Simulation summary

- Nb2CrFe (P4/mmm, no. 123): PBE formation energy -0.04 eV/atom
- Hf3Nb4C3N4 (Cm, no. 8), uniaxial strain ∥ [010]: +0.5%: SevenNet-l3i5 (machine-learned potential) strain energy per atom 0.270 meV/atom, uniaxial stress (+ tensile, − compressive) 1.508 GPa
- MgPbS2 (Pmmn, no. 59): GW (G₀W₀@PBE) computed E_gap 1.69 eV
- ordered Ga0.875Al0.125Bi (P-4m2, no. 115): PBEsol (remark: doubtful) electronic DOS in a window of about ±0.4 eV centered on the Fermi energy 0.113 states/eV per atom
- Zr3Se2S4 (P-1, no. 2): HSE06@PBE computed direct band gap 2.146 eV
- TaC (P63mc, no. 186), keeping the TaN lattice: LAK electronic DOS in a window of about ±0.2 eV centered on the Fermi energy 0.683 states/eV per atom, average Fermi velocity 4.146 10⁵ m/s
- AsAlO3 (R3m, no. 160), at 6 GPa: PW91 orientationally averaged effective hole mass (harmonic average) 1.394 m_e
- La3Cr5TiO14 (P321): PBE+U total magnetic moment per atom 0.65 μB/atom
- ordered CdS0.5Se0.5 (R-3m, no. 166): PET-MAD-S 1.6 (machine-learned potential) formation energy -0.70 eV/atom
- Sr2CaSn3O9 (P4/mmm, no. 123), at 4.5 GPa: r2SCAN a 4.019 Å, unit cell dimension c 12.05 Å, crystallographic density Dx 6.103 g/cm3, average nearest-neighbor distance 2.171 Å
- Zr2PbO3 (P-6m2, no. 187): PBEsol crystallographic density Dx 8.441 g/cm3, average nearest-neighbor distance 2.328 Å, a 3.137 Å, unit cell dimension c 10.10 Å, mean distance d_avg of the 14 nearest atoms from the Pb site 3.136 Å
- InAl3B2N6 (P3m1, no. 156): LDA conduction-band effective mass 0.60 m_e
- Ba3Ti2ZrO9 (Cmmm, no. 65), -2.4% (001) biaxial strain: PET-OMat-S+D3(BJ) (machine-learned potential) strain energy per atom 17.53 meV/atom, average in-plane normal stress (+ tensile, − compressive) -9.110 GPa
- Zr3Al (Pm-3n, no. 223), keeping the Nb3Al lattice: PET-OMAD-S (machine-learned potential) isotropic aggregate VP 6.053 km s⁻¹, polycrystalline shear wave velocity 2.920 km s⁻¹, Debye characteristic temperature from elastic data 379.8 K
- NaInW2O8 (P2, no. 3), keeping the CuInW2O8 lattice: PBEsol conduction-band effective mass 2.16 m_e
- BN (P-6m2, no. 187), -1% (0001) biaxial strain: LDA (remark: without LO-TO splitting) highest phonon wavenumber at q = 0 (without LO–TO splitting) 1454 1/cm [experiment: unstrained BN (hexagonal, P63/mmc): highest zone-centre phonon = 1370 cm⁻¹ (Lorentz oscillator parameters from literature infrared data)]
- ordered ZnS0.2Te0.8 (I4/mmm, no. 139): vdW-DF-C09 (remark: doubtful: it relaxed to a cell whose proportions differ from the given one's by over 8%) electronic DOS in a window of about ±0.2 eV centered on the Fermi energy 0.375 states/eV per atom
- CrAlO2Cl2 (Pmm2): HSE06 total magnetic moment per atom 0.50 μB/atom
- MgCd2Zn5Te8 (P3m1): HSEsol computed E_gap 1.60 eV
- CoNi2Cu (Cmmm, no. 65): MACE-MPA-0 (machine-learned potential) mean atomic volume 11.2 Å^3/atom
- fluorite-type NbH2 (Fm-3m): MACE-MPA-0 (machine-learned potential) softest optical mode frequency at q = 0 (negative if unstable) 1095 1/cm
- MgZn3O4 (I-42m), -1.2% biaxial strain in the (001) plane: PBEsol perpendicular strain ε⊥ along the (001) normal 1.811 %
- ordered W0.5Mo0.5Se2 (Pmmn, no. 59), uniaxial strain ∥ [010]: +1%: r²SCAN+D3(BJ)-ATM (remark: without LO-TO splitting) highest phonon wavenumber at q = 0 (without LO–TO splitting) 343 1/cm
- Ga2AlP3 (I-4m2), +0.5% uniaxial strain along [100]: PBEsol mean atomic volume 20.3 Å^3/atom